formula; symmetry; case; functional; remark; result; experimental value
GaCuS2; P4/mmm, No. 123; on the lattice of CuGaSe2; PBEsol; -; "mean nearest-neighbour distance 2.592 Å; average S-site bond length (6 nearest neighbors) 2.615 Å"; -
HfBa2Te4; I4/mmm, No. 139; -; PBE; doubtful: it includes the strain energy of another functional's geometry; E_f -1.26 eV atom⁻¹; -
GaInN2; R-3m; -; PBEsol; -; calculated bandgap energy 0.51 eV; In0.5Ga0.5N (alloy, wurtzite, P63mc): band gap 1.75 eV (film, 295 K, optical absorption)
GeS; Fm-3m; on the lattice of GeSe; r²SCAN; -; bulk modulus 41 GPa; unstrained GeS (alpha-SnS type, Pnma): bulk modulus 40.7 GPa
ordered Sc0.75In0.25N; I4/mmm, No. 139; -; HSEsol; -; calculated minimum direct band gap 1.742 eV; -
GaPdCo6N2; P4/mmm, No. 123; -; PBE; -; magnetization M 0.70 μB per atom; -
Mn3Ge; Pm-3m, No. 221; -; PBEsol; -; cell volume per atom 11.6 Å³ per atom; -
triphylite (FeLiPO4); -; +1.5% uniaxial strain along [100], other dimensions held; BLYP; not the ground state; maximum spin magnetic moment on a single atom 3.612 μ_B; unstrained FeLiPO4 (olivine, Pnma): ordered moment 3.8 μB (for Fe, neutron diffraction)
ordered Ta0.5Nb0.5; P21/m, No. 11; -; PET-OMat-S (machine-learned potential); -; cell volume per atom 18.3 Å³ per atom; -
ordered Ge1.5Si1.5N4; Imm2, No. 44; -4.5% uniaxial strain along [100]; HSE06@PBE; -; calculated minimum direct band gap 3.580 eV; -
Ag; -; -; PBE+SOC; -; "average Fermi velocity 14.18 10⁵ m/s; isotropic shear modulus μ (Hill approximation) 26.99 GPa; Hill-averaged Young's modulus 73.67 GPa; elastic stiffness constant C11 106.2 GPa; elastic stiffness constant C12 82.96 GPa; elastic stiffness constant C44 46.88 GPa"; shear modulus 29.5 GPa, Young's modulus 80 GPa (fcc), C11 123 GPa, C12 93.7 GPa (single crystal, 300 K, adiabatic), C44 46.1 GPa
TiAsCl; P3m1, No. 156; +2% biaxial strain in the (0001) plane; HSE06; -; calculated bandgap energy 1.49 eV; -
ZnCuO2; P3m1, No. 156; -; RPBE; without LO-TO splitting; highest phonon wavenumber at q = 0 (without LO–TO splitting) 442 1/cm; -
Sc2GaN3; P3m1, No. 156; -; LDA; -; effective mass of electrons 0.32 m₀; -
Al2SiO5; Pnma, No. 62; on the lattice of Ga2SiO5; LDA; -; effective mass of electrons 0.39 m₀; -
HfSiGe2; R3m, No. 160; -; PET-MAD-S 1.6 (machine-learned potential); without LO-TO splitting; highest phonon wavenumber at q = 0 (without LO–TO splitting) 345 1/cm; -